When Ga2HgS2Se2(001) [P-4m2] is calculated with HSE06, as a correction to r2SCAN+rVV10, the ionisation energy (IE) of the most stable crystal face calculated with HSE06 is 7.06 eV and the E_vac − EC (HSE06) is 5.83 eV. When Br4Cd3I4Sn2Te [P-3m1] is calculated with r2SCAN+rVV10, the heat of formation is -0.72 eV/atom. When La5O12Y3(11-1) [Pm] is calculated with DFT-r2SCAN, the γ_surf is 0.99 J/m2. We ran r2SCAN+rVV10 on GeNi2Se [Pmma] and found that its average volume per atom is 14.3 Å³ per atom. When RhSe2 [Pnma] is calculated with DFT-r2SCAN, the modulus of rigidity is 48 GPa and the elastic modulus is 124 GPa. When CGe2PtTa3 [Fd-3m] is calculated with DFT-r2SCAN, the net magnetization is 0.00 μB per atom. We ran HSE06+D3 on SSn [Pnma] and found that its calculated smallest direct gap is 1.21 eV, its calculated band gap with SOC is 0.91 eV, its density is 5.43 g/cm^3 and its signed distance to the hull of all other phases (positive above) is -101 meV/atom. Measurements on it find a smallest direct gap of 1.3 eV (alpha-SSn, orthorhombic Pnma, single crystal, 300 K, spectroscopic ellipsometry), a band gap of 1.05 eV (alpha-SSn, orthorhombic Pnma) and a density of 5.2 g/cm³ (orthorhombic). We ran DFT-r2SCAN on HfO16Sn8Ti3 [C222] and found that its mean surface energy of the equilibrium morphology is 0.37 J/m2, its percentage of total facet area from the dominant form in the equilibrium morphology is 32 %, its flatness of the equilibrium crystal habit is 1.04, its elongation of the crystal's equilibrium form is 2.92, its Wulff crystal sphericity is 0.81 and its formation energy E_f of 5 nm NPs is -2.183 eV/atom. When MnPt3Se7 [P-3] is calculated with r2SCAN+rVV10, the heat of formation is -0.48 eV/atom. When cuprostibite (Cu2Sb) is calculated with DFT-r2SCAN, the heat of formation is 0.03 eV/atom. Experimentally, it has a formation enthalpy of -12 kJ/mol, or -0.04 eV/atom (thermochemical compilation). When Al7As5S3 [Pmc21] is calculated with r2SCAN+rVV10, the density is 3.20 g/cm^3, the signed distance to the hull of all other phases (positive above) is 27 meV/atom and the cohesive energy is 4.18 eV/atom. When BiGe7O15F [P1] (no spin) is calculated with DFT-HSE06, the heat of formation is -1.65 eV/atom. We ran r2SCAN+rVV10, harmonic on Au3Cs2Cu3S4 [P-3m1] and found that its lowest Γ-point optical phonon frequency (r2SCAN, negative if imaginary) is 36 cm-1, its r2SCAN maximum zone-center phonon frequency without the nonanalytic correction is 410 cm-1, its r2SCAN frequency of the softest cell-doubling mode (imaginary shown as negative) is 20 cm-1, its r2SCAN imaginary soft-mode frequency (most negative value, 0 if none) is 0 cm-1, its highest lattice vibrational frequency from the r2SCAN meta-GGA is 414 cm-1 and its mean phonon wavenumber at the r²SCAN level is 153 cm-1. When AlGeN3Sr [Cc] is calculated with DFT-HSE06, the average volume per atom is 13.1 Å³ per atom. We ran DFT-r2SCAN on As4Si2Zr3 [Pnma] and found that its modulus of rigidity is 86 GPa and its elastic modulus is 210 GPa. When Ba3HfO9Ti2(01-12) [P-3m1] (slab: large) is calculated with the study of adsorption in HSE06+D4 (starting from r2SCAN's structures), the ΔE_ads(CO) at the HSE06-D4 level is -0.44 eV. We ran r2SCAN+U on AgCu16La15O48 [I4/mmm] and found that its highest magnetic moment on any atom is 0.79 μB, its Js is 0.00 T and its FM stabilisation energy against the most favourable competing order is -158 meV per magnetic atom. When AsIn3Rh6S4 [P2] is calculated with DFT-HSE06, the density is 8.00 g/cm^3 and the signed distance to the hull of all other phases (positive above) is 79 meV/atom. We ran DFT-r2SCAN on Hf7Hg2H [I4/mmm] and found that its average volume per atom is 19.9 Å³ per atom. When AsRbS6 [Pmn21] is calculated with r2SCAN+rVV10, the signed distance to the hull of all other phases (positive above) is 48 meV/atom. When OsTeZr [F-43m] is calculated with DFT-r2SCAN, the heat of formation is -0.55 eV/atom. When Ga2GeO5 [C2/c] is calculated with DFT-r2SCAN, the calculated VBM–CBM gap is 3.22 eV. When IrOsP7Si(-121) [P1] is calculated with DFT-r2SCAN, the γ_surf is 1.40 J/m2. When Al7BeCsMgO18V2 [R3m] is calculated with DFT-r2SCAN, the calculated VBM–CBM gap is 3.29 eV.